Laves phase U2Fe3Ge in P63/mmc, (10-11) surface, ending in half a plane of UFe over Ge by r²SCAN -> E_vac − EF 3.55 eV
ZrFe5P3 in Pnma, (101) surface, ending in P over Fe and ZrP by r²SCAN -> E_vac − EF 4.11 eV
Nb5Si3 in I4/mcm, (001) surface, ending in Si over 2 Nb by r²SCAN -> E_vac − EF 4.84 eV
ScZr5N6 (10-1) surface in C2/m, top layer ScZr5N6, then ScZr5N6 by r²SCAN -> E_vac − EF 2.03 eV
ReFeP in Pnma, (210) surface, ending in P over Re by r²SCAN -> E_vac − EF 4.74 eV
ScNiRu (101) surface in Imma, top layer half a layer of Ni, then Sc by r²SCAN -> E_vac − EF 3.04 eV
YZn3 (100) surface in Pnma, top layer Zn, then YZn by r²SCAN -> E_vac − EF 3.67 eV
Zr2Co12P7 in P-6, (11-20) surface, ending in Zr (out of Zr2P) over CoP and P by r²SCAN -> E_vac − EF 3.82 eV
arsenopyrite-type RuSbS (100) surface, top layer S, then Ru by r²SCAN -> E_vac − EF 4.92 eV
Fe2Pd3Au in P4/mmm, (101) surface, ending in FePd over PdAu by r²SCAN -> E_vac − EF 4.51 eV
NbIrSi (210) surface in Pnma, top layer Si, then Nb by r²SCAN -> E_vac − EF 4.71 eV
SrP7 (10-1) surface in P21/c, top layer Sr, then P by r²SCAN -> E_vac − EF 3.89 eV
τ1-Fe3Al3Si2 (010) surface, top layer Fe2Si, then Si by r²SCAN -> E_vac − EF 4.76 eV
UCuGa in P63/mmc, (0001) surface, ending in U over CuGa by r²SCAN -> E_vac − EF 2.78 eV
LaIn2 in Imma, (001) surface, ending in La over 2 In by r²SCAN -> E_vac − EF 2.82 eV
TaMnIrPt (100) surface in Pmmm, top layer MnIr, then TaPt by r²SCAN -> E_vac − EF 4.54 eV
TiB (100) surface in Pnma, top layer Ti, then B by r²SCAN -> E_vac − EF 2.80 eV
C14 HfAl2 (10-11) surface in P63/mmc, top layer half a layer of Al, then 2 Al by r²SCAN -> E_vac − EF 4.12 eV
Y3Rh2Si3 (010) surface in Cmcm, top layer 2 Y, then 2 Si by r²SCAN -> E_vac − EF 2.98 eV
B2 NiAl in Pm-3m, (110) surface, ending in NiAl over NiAl by r²SCAN -> E_vac − EF 4.84 eV [experiment: work function = 4.8 eV (single crystal, (110) face)]
NiPt4 (101) surface in I4/m, top layer half a layer of Ni, then Pt by r²SCAN -> E_vac − EF 5.15 eV
GdTl3 (111) surface in Pm-3m, top layer GdTl3, then GdTl3 by r²SCAN -> E_vac − EF 3.77 eV
Y6Mg5Bi (011) surface in Immm, top layer Mg, then Y, Mg, Y, Mg and Y by r²SCAN -> E_vac − EF 3.24 eV
Mo5Al22 (110) surface in Fdd2, top layer half a layer of Al, then 3 Al (out of MoAl3), MoAl (out of MoAl3), Al, 3 Al (out of 5 Al), Al (out of MoAl) and MoAl by r²SCAN -> E_vac − EF 4.39 eV